Calculated properties

GaSiSe (R3m) by r2SCAN+D4 → average volume per atom 23 A^3/atom
Eu2Mo3O12 (C2/c) by r²SCAN → density 5.50 g cm⁻³, E_hull (compound itself excluded from the hull) -22 meV atom⁻¹, cohesive energy per atom 5.77 eV atom⁻¹
zinc-blende mercury sulfide by HSE06+D3 → computed band gap 0.4 eV; vs observed: HgS (F-43m): optical gap = 0.54 eV (film, absorption edge from transmission and reflection)
Ag₂HgSnTe₂S₂ (C2) by HSE06 → computed band gap 0.6 eV
Sc₃Ni₆Zn₂ (Im3̄m) by r2SCAN+rVV10 → average volume per atom 14 A^3/atom
HoPdSn (201) (Pnma) by r²SCAN → electron work function 3.7 eV
Cu₈TlAl₂₇As₁₈Se₁₈ (Pm), NM calculation by r2SCANh → average volume per atom 23 A^3/atom
ZrNiGe (Pnma) by r²SCAN → density 7.93 g cm⁻³, E_hull (compound itself excluded from the hull) 34 meV atom⁻¹, cohesive energy per atom 5.55 eV atom⁻¹, DOS(EF) 0.17 per eV per atom
SrCd₃O₄ (201) (C2/m) by r²SCAN → specific surface energy 0.9 J/m²
ordered Mg₀.₅Hg₀.₅Se (P4̄m2) by HISS → HISS-predicted energy gap 1.87 eV, computed difference between the lowest direct and fundamental band gaps (E_dir − Eg) in HISS 0.00 eV
InF3 (R-3c), no spin by r2SCAN+rVV10 → average volume per atom 14 A^3/atom; vs observed: InF3 (R-3c): volume = 15.19 Å³/atom (diffraction)
ordered Mg₀.₂₅Hg₀.₇₅Se (P4̄3m) by HSE06 → total magnetic moment per atom 0.0 Bohr magnetons per atom
CeIrIn2 (Cmcm) by r²SCAN → enthalpy of formation -0.7 eV atom⁻¹
Sc7HfW12O48 (P1) by r²SCAN → average volume per atom 19 A^3/atom
Ag₂AlBS₄ (I4̄) by r²SCAN → enthalpy of formation -0.6 eV atom⁻¹
alpha-silver(II) sulfate (001) (C2/c) by RPBE (remark: relaxed again to a b axis 13% longer than its try's) → ΔE_H (RPBE) -1.64 eV